| compound | symmetry | system | theory | remark | result | experiment |
|---|---|---|---|---|---|---|
| litharge (PbO) | - | - | PBE+D3(BJ) | - | lowest optical phonon at the zone centre (negative if imaginary) 81.40 cm⁻¹ | - |
| Cr4HfC5 | R-3m | - | DFT (PBEsol) | doubtful | density of states within about 0.2 eV of the Fermi level 0.757 states/eV per atom | - |
| In2Ag3Au | P-6m2 | pressure: 2 GPa | DFT (PBE) | - | density of states within about 0.2 eV of the Fermi level 0.222 states/eV per atom | - |
| ZnSe | P63mc | constrained to the ZnS lattice | DFT (PBE) | - | mean distance to the nearest neighbour 2.359 Å; mean distance from the Se site to its 4 nearest neighbours 2.360 Å | - |
| Li2Rb2AsBr | R3m | - | DFT (PBE) | - | formation energy -0.69 eV/atom | - |
| SnGe2Te3 | I4/mmm | - | DFT (PBE) | - | formation energy -0.12 eV/atom | - |
| Os2HoGe2 | I4/mmm | - | DFT (PBEsol) | - | net magnetic moment 0.73 μB/atom | - |
| anti-CdCl2-type Cs2O | R-3m | -3.6% biaxial strain in the (0001) plane, other dimensions held | HSE06@PBE | - | calculated smallest direct gap 3.185 eV | unstrained Cs2O (R-3m): smallest direct gap = 2.2 eV (powder, 4.2 K, optical absorption) |
| Fe3Mo3N | Fd-3m | - | DFT (PBE) | not the ground state; doubtful: the run may have ended in a false, metastable or unconverged electronic or spin state | spin polarisation near the Fermi level 1.93 %; largest spin moment on one atom 1.332 μB | - |
| Mg6SiSnGe | Imm2 | +2.4% biaxial (010) strain at constant perpendicular cell length | SCAN | - | calculated band gap 0.18 eV | - |
| Ga2AlN3 | P-3m1 | - | GW (G0W0@PBEsol) | - | calculated smallest direct gap 3.522 eV | Ga2AlN3 (alloy, P63mc): band gap = 4.09 eV (film, photoluminescence peak) |
| beta-Si3N4 | - | - | DFT (PBE) | - | calculated smallest direct gap 4.292 eV | Si3N4 (c (cubic), Fd-3m): band gap = 4.8 eV |
| Al5GaN6 | P3m1 | - | DFT (PBE) | doubtful: it includes the strain energy of another functional's geometry | formation energy -1.22 eV/atom | - |
| Ga4NPAs2 | Pmm2 | - | PBE+D3(BJ) | - | volume 21.3 Å³/atom | - |
| Ga2Sc2Li | P4/mbm | +2.4% biaxial (100) strain at constant perpendicular cell length | DFT (PBE) | - | energy relative to the unstrained cell 9.560 meV/atom; mean in-plane stress, positive in tension 3.233 GPa | - |
| AlFe2V | Fm-3m | - | WC | doubtful | density of states within about 0.2 eV of the Fermi level 0.089 states/eV per atom | - |
| PtCuNi | F-43m | - | DFT (PBE) | - | density of states within about 0.2 eV of the Fermi level 1.437 states/eV per atom; mean Fermi velocity 1.700 10⁵ m/s; spin polarisation near the Fermi level -74.86 %; largest spin moment on one atom 0.683 μB | - |
| α-BeCl2 | - | -1% (100) biaxial strain | r2SCAN+D3(BJ) | - | longest distance from Be to its first shell of neighbours 2.021 Å; strain normal to the (100) plane 0.766 % | - |
| VTiGe2Si2 | C2 | - | rSCAN | doubtful: it includes the strain energy of another functional's geometry | formation energy -0.34 eV/atom | - |
| Sb2SeTe2 | R3m | +1.6% biaxial (0001) strain at constant perpendicular cell length | PBE+D3(BJ) | - | energy relative to the unstrained cell 4.826 meV/atom; mean in-plane stress, positive in tension 1.620 GPa | - |
| M'-YTaO4 | P2/c | - | SCAN | doubtful: it includes the strain energy of another functional's geometry | energy relative to the P-4m2 structure -250.1 meV/atom | - |
| Ti2CaPbO6 | R3m | - | HSE06 hybrid DFT | - | calculated band gap 3.63 eV | - |
| SnCs4S4 | P-43m | - | PET-OMat-S (machine-learned potential) | without LO-TO splitting | highest zone-center phonon frequency 304 cm-1 | - |
| MnTiSr2O6 | P4/mmm | pressure: 4 GPa | DFT (PBE) | not the ground state; doubtful | density of states within about 0.2 eV of the Fermi level 0.100 states/eV per atom; spin polarisation near the Fermi level 78.23 % | - |